Crystal  Space group  Case  Functional  Remark  Result  lab value
2H-YCuO₂  -  strained +2.4% in shear between [112̄0] and [11̄00]  DFT-r2SCAN  -  mean distance to the nearest neighbour 1.924 Å; shortest distance from Y to its first shell of neighbours 2.272 Å; longest distance from Y to its first shell of neighbours 2.293 Å  -
hexagonal MoN (molybdenum mononitride)  No. 194  +1.2% equibiaxial strain in (112̄0)  SevenNet-0 (machine-learned potential)  -  volume 10.3 Å³ per atom  unstrained MoN (P63mc): volume 10.01 Å³/atom (diffraction)
monoclinic B₃PAsSb  No. 8  uniaxial strain ∥ [100]: +1.6%, transverse dimensions constant  DFT-r2SCAN  -  mean distance to the nearest neighbour 2.041 Å; shortest distance from Sb to its first shell of neighbours 2.218 Å; longest distance from Sb to its first shell of neighbours 2.304 Å  -
CdGa2Te2Se2  C2  -  HSE12  -  calculated band gap 2.16 eV  -
Nb2MoW  Imm2  -  r²SCAN+rVV10  -  volume 16.6 Å³ per atom  -
rhombohedral Ge₃BiGaTe₆  No. 160  -  r²SCAN+rVV10  -  lowest optical phonon at the zone centre (negative if imaginary) 15.52 cm⁻¹  -
cubic PdSnSb  No. 216  -  N12  -  density of states within about 0.2 eV of the Fermi level 0.582 states/eV per atom; mean Fermi velocity 7.467 10⁵ m/s  -
rhombohedral Ba₂OsBiO₆  No. 148  6 GPa  SevenNet-l3i5+D3(BJ) (machine-learned potential)  not the ground state  volume 14.9 Å³ per atom  -
tetragonal ordered Ba₀.₂₅Sr₀.₂₅Ca₀.₅O  No. 123  -  DFT-PBEsol  doubtful  hole mass (harmonic mean over directions) 0.781 m_e  -
hexagonal NaLuO₂  No. 194  uniaxial strain ε = -1% along [11̄00]  r²SCAN+rVV10  -  energy relative to the unstrained cell 0.977 meV/atom; uniaxial stress, positive in tension -2.398 GPa  -
tetragonal BaAcO₂Br  No. 107  -  DFT-HSE06  -  calculated band gap 4.17 eV  -
AuZn2AlTe4  I-42m  on the lattice of AgZn2AlTe4  HISS  -  lowest optical phonon at the zone centre (negative if imaginary) 40.16 cm⁻¹  -